Bi₂O₂ClBr (space group P4mm) by PBEsol -> total (electronic + ionic) dielectric constant 38.3
CsAgOsO4 (space group I-4) by PBEsol -> θD from elastic constants 116.6 K
tetragonal strontium hafnium oxide, (001) biaxial strain, ε∥ = +3%, ε⊥ = 0 by optB88-vdW -> computed direct band gap 3.983 eV [experiment: SrHfO3 (Pnma): band gap 6.1 eV (film, spectroscopic ellipsometry)]
SrAuIn₂Ge (space group I4mm) by BEEF-vdW (remark: without LO-TO splitting) -> ω_max(Γ) 182 cm-1
CaAg (space group Cmcm) by HSE06 -> V/N 27.8 A^3/atom [experiment: volume 27.22 Å³/atom (diffraction)]
W₂Al (space group I4/mcm) by PET-OMat-S (machine-learned potential) -> second-order elastic constant C44 114.4 GPa, ν_VRH 0.316, vL (polycrystal) 4.932 km s⁻¹, shear sound speed (polycrystalline) 2.556 km s⁻¹, θD from elastic constants 341.1 K
Sn4GeSi3 (space group R3m) by LDA -> frequency of the lowest Γ-point optical mode (negative values denote imaginary frequencies) 32.30 cm-1
Ba₃Sc₂Cu₂O₅S₂ (space group I4/mmm), -0.75% uniaxial strain parallel to [001] by r2SCAN+D3(BJ)-ATM -> frequency of the lowest Γ-point optical mode (negative values denote imaginary frequencies) 45.78 cm-1, average ε∞ 5.376, zero-frequency electronic refractive index (directional average) 2.319, birefringence (ne − no) -0.113